Compound	Symmetry	System	Functional	Volume [Å³ per atom]	experiment
alpha-quartz GeO2	-	(0001) in-plane biaxial strain of +2.4%	PBE	14.7	unstrained GeO2 (P3221): volume = 13.53 Å³/atom (diffraction)
ordered Si0.375Ge0.625	P-43m, no. 215	(001) in-plane biaxial strain of +0.5%	LDA	21.0	-
LiCuS2	Pnnm, no. 58	(010) in-plane biaxial strain of -1.5%	PET-OMAD-S+D3(BJ) (machine-learned potential)	14.3	-
kappa-Al2O3	-	(001) in-plane biaxial strain of +1%	r²SCAN+D3(BJ)-ATM	9.0	unstrained Al2O3 (Pna21): volume = 8.97 Å³/atom (diffraction)